Calculated properties

When In3SnBr5 [P21/m] is calculated with r2SCAN+rVV10, the volume is 32.1 Å³ per atom.
We ran r2SCAN+rVV10 on Y3Rh2 [R-3] and found that its volume is 23.1 Å³ per atom.
We ran HSE06 on Tl2Zn3S4 [C222] and found that its volume is 23.4 Å³ per atom.
We ran r2SCAN+rVV10 on CoSn2TaS8 [Pm] and found that its volume is 20.7 Å³ per atom.
We ran r2SCAN on YTa5Ru4 [P4/mmm] (without spin polarization) and found that its volume is 17.1 Å³ per atom.
When HoMoSiB2 [P21/m] is calculated with r2SCAN, the volume is 13.0 Å³ per atom.
We ran r2SCAN on YPuO4 [P4/mmm] and found that its volume is 12.5 Å³ per atom.
We ran r2SCAN on layered perovskite strontium orthotitanate and found that its volume is 13.6 Å³ per atom. In the lab, it shows a volume of 13.58 Å³/atom (diffraction).
When YZr4Si3 [Ama2] (without spin polarization) is calculated with r2SCAN, the volume is 20.2 Å³ per atom.
When BaLaAl4 [P-3m1] is calculated with r2SCAN, the volume is 24.2 Å³ per atom.
When zinc chromate [I-4] is calculated with r2SCAN+U, the volume is 18.9 Å³ per atom.
We ran r2SCAN+U on sodium manganese dioxide [Pmmn] and found that its volume is 10.8 Å³ per atom. Measurements on it find a volume of 10.84 Å³/atom (diffraction).
When Cu2ZnI4 [I-4] is calculated with r2SCAN, the volume is 31.2 Å³ per atom.
We ran PBE on Cu3Sb4S8 [Pm] and found that its volume is 22.7 Å³ per atom.
We ran r2SCAN on scandia [P-3m1] and found that its volume is 11.0 Å³ per atom. In experiments on Sc2O3 (Ia-3), the volume is 11.92 Å³/atom (diffraction).
We ran r2SCAN on RhPtGe2 [P21/c] and found that its volume is 15.8 Å³ per atom.
When MgPt2Sb [Fm-3m] is calculated with r2SCAN, the volume is 17.4 Å³ per atom.
We ran r2SCAN+rVV10 on boron nitride [Fmm2] and found that its volume is 8.9 Å³ per atom. Experiment gives BN (F-43m) a volume of 5.91 Å³/atom (diffraction).
We ran r2SCAN+rVV10 on Y2GeBr2 [R-3m] and found that its volume is 28.7 Å³ per atom.
We ran r2SCAN+rVV10 on LiSr2Cu3Se4 [Pmc21] and found that its volume is 20.4 Å³ per atom.
When ZnGa2ZrN4 [R3m] is calculated with HSE06, the volume is 11.8 Å³ per atom.
We ran r2SCAN+rVV10 on CdSb2O6 [P-31c] and found that its volume is 11.7 Å³ per atom.
We ran r2SCAN on BaPbHf2O6 [R3] and found that its volume is 14.4 Å³ per atom.
We ran r2SCAN on Ni5Sb2 [C2/m] and found that its volume is 13.3 Å³ per atom. In the lab, Ni5Sb2 (C2) shows a volume of 13.62 Å³/atom (diffraction).